{"formula": "TaSSe", "case": "freestanding sheet", "xc": "DFT (PBE)", "lattice parameter a [Å]": 3.407, "average nearest-neighbor distance [Å]": 2.525, "distance between the outermost atomic planes [Å]": 3.236, "d_min(Ta–first shell) [Å]": 2.478, "longest Ta–neighbour distance in the first coordination sphere [Å]": 2.618}
{"formula": "Hf2ZrS6", "sg": "R-3, rhombohedral", "xc": "PBE+D3(BJ)", "minimum optical phonon frequency ω_min at the Γ point (imaginary modes negative) [1/cm]": 56.80}
{"formula": "YScAlN3", "sg": "P3m1, trigonal", "xc": "AM05", "E_f [eV/atom]": -1.75}
{"formula": "SrMg", "sg": "Pm-3m, cubic", "case": "pressurized to 2 GPa", "xc": "DFT-LDA", "density of states within about 0.2 eV of the Fermi energy [states/eV per atom]": 0.706, "mean magnitude of the group velocity on the Fermi surface [10⁵ m/s]": 5.041}
{"formula": "WMoSeSTe2", "sg": "P3m1", "case": "-0.8% uniaxial strain along [11-20]", "xc": "rev-vdW-DF2", "remark": "doubtful", "average electron effective mass [m0]": 0.56}
{"formula": "cubic CuRh2O4", "case": "pressurized to 9 GPa", "xc": "DFT (PBEsol)", "largest local spin magnetic moment μ_spin [μB]": 0.215, "measured": "CuRh2O4 (I41/amd): ordered moment = 0.56 μB (for Cu, reduced by quantum fluctuations, at 4 K, by neutron diffraction, on a powder)"}
{"formula": "Re2N3F3", "sg": "C2, monoclinic", "xc": "rev-vdW-DF2", "cell volume per atom [Å³ per atom]": 12.6}
{"formula": "Li4Mn5Fe3O16", "sg": "Cm", "xc": "PBE+U", "largest local spin magnetic moment μ_spin [μB]": 4.300}
{"formula": "Ga2TeSe", "sg": "P3m1", "case": "-1.2% biaxial strain in the (0001) plane", "xc": "HSE06@PBE", "calculated minimum direct band gap [eV]": 0.962, "measured": "GaTe0.5Se0.5 (alloy, monoclinic, C2/m): band gap = 1.8 eV (nanostructure, photoluminescence)"}
{"formula": "ordered Sn0.5Ge0.5Se", "sg": "R-3m, rhombohedral", "case": "+1.5% strain along [1-100], no Poisson relaxation", "xc": "DFT-LDA", "elastic strain energy [meV/atom]": 1.873, "uniaxial stress (tension positive) [GPa]": 1.631}
{"formula": "Hf3V2N5", "sg": "Immm", "case": "on the lattice of Hf3Zr2N5", "xc": "DFT (PBEsol)", "remark": "doubtful", "DOS spin polarization near EF [%]": 29.30, "largest local spin magnetic moment μ_spin [μB]": 1.319}
{"formula": "corundum (Al2O3)", "case": "pressurized to 2 GPa", "xc": "HSE06@PBE", "calculated band gap [eV]": 8.08, "measured": "Al2O3 (α, R-3c) at ambient pressure: band gap = 8.7 eV (single crystal)"}
{"formula": "BaCaMg4Bi4", "sg": "P2/m, monoclinic", "xc": "DFT (PBEsol)", "average distance from the Bi site to its 4 nearest neighbors [Å]": 2.946}
{"formula": "Bi5SbSeTe8", "case": "freestanding sheet", "xc": "DFT (r2SCAN)", "lattice parameter a [Å]": 4.353, "unit cell dimension b [Å]": 22.64, "average nearest-neighbor distance [Å]": 3.065, "distance between the outermost atomic planes [Å]": 7.521, "d_min(Bi–first shell) [Å]": 3.049, "longest Bi–neighbour distance in the first coordination sphere [Å]": 3.254}
{"formula": "EuSrTi2O6", "sg": "I-42m, tetragonal", "case": "under biaxial strain of -1% in the (100) plane", "xc": "DFT (PBEsol)", "cell volume per atom [Å³ per atom]": 11.5}
{"formula": "CsSnI2Br", "sg": "P4/mmm, tetragonal", "case": "Pmmm configuration", "xc": "MACE-MPA-0 (machine-learned potential)", "configurational energy (P4/mmm ordering taken as zero) [meV/atom]": 0.000}
{"formula": "MnTe", "sg": "Cmc2_1, orthorhombic", "xc": "DFT (PBEsol)", "remark": "doubtful", "average electron effective mass [m0]": 1.01}
{"formula": "HfO2", "sg": "Pca21", "xc": "GW (G₀W₀@PBEsol)", "calculated minimum direct band gap [eV]": 6.338, "measured": "HfO2 (monoclinic, P21/c): smallest direct gap = 5.61 eV (powder, 300 K, diffuse reflectance)"}
{"formula": "WMo2S6", "case": "freestanding sheet, +2.4% in-plane biaxial strain", "xc": "DFT (PBE)", "average electron effective mass [m0]": 0.36}
{"formula": "Li7Pb2", "sg": "Cmmm, orthorhombic", "xc": "DFT (PBE)", "E_f [eV/atom]": -0.32}
{"formula": "HfGe2SiO8", "sg": "Pmmm, orthorhombic", "xc": "DFT (PBEsol)", "calculated band gap [eV]": 1.39}
{"formula": "ScB5P6", "sg": "Amm2, orthorhombic", "xc": "r2SCAN+D3(BJ)", "remark": "doubtful: it includes the strain energy of another functional's geometry", "E_f [eV/atom]": 0.13}
{"formula": "ordered ZnS0.625Se0.375", "sg": "P3m1, trigonal", "case": "uniaxially strained by -2% along [1-100]", "xc": "DFT (r2SCAN)", "calculated minimum direct band gap [eV]": 1.944}
{"formula": "BaLaScO4", "sg": "I4mm, tetragonal", "xc": "SevenNet-0+D3(BJ) (machine-learned potential)", "E_f [eV/atom]": -3.36}
{"formula": "LiFeS2O8", "sg": "C2/m, monoclinic", "xc": "DFT (PBE)", "remark": "doubtful", "average electron effective mass [m0]": 3.30}
{"formula": "ordered W0.75Mo0.25S2", "sg": "P-6m2, hexagonal", "case": "(0001)-plane biaxial strain: +2.4%, cell clamped out of plane", "xc": "GFN1-xTB (tight binding)", "calculated minimum direct band gap [eV]": 0.784, "measured": "W0.75Mo0.25S2 (alloy, P63/mmc): optical gap = 1.9 eV (1 layer, reflectance contrast at room temperature)"}
{"formula": "příbramite (CuSbSe2)", "xc": "GLLB-SC", "calculated band gap [eV]": 1.36, "measured": "optical gap = 1.05 eV"}
{"formula": "PtPd2NiGe4", "sg": "Pm, monoclinic", "case": "under biaxial strain of +1% in the (001) plane", "xc": "DFT (PBE)", "cell volume per atom [Å³ per atom]": 16.1}
{"formula": "Nb3MoS8", "sg": "Pmm2, orthorhombic", "case": "+2% strain along [001], no Poisson relaxation", "xc": "vdW-DF-C09", "elastic strain energy [meV/atom]": 4.320, "uniaxial stress (tension positive) [GPa]": 3.764}
{"formula": "tetragonal perovskite PbTiO3", "xc": "rev-vdW-DF2", "calculated minimum direct band gap [eV]": 2.224}
{"formula": "MgMn5O7F", "sg": "R3m, rhombohedral", "xc": "PBE+U", "lattice parameter a [Å]": 6.150, "unit cell dimension c [Å]": 15.26}
{"formula": "rock-salt LiCl", "sg": "Fm-3m", "xc": "PBE+D3(BJ)", "remark": "without LO-TO splitting", "highest-frequency Γ mode without LO–TO splitting [1/cm]": 215, "measured": "LiCl (Fm-3m): highest zone-centre phonon = 201 cm⁻¹ (film, far-infrared transmission)"}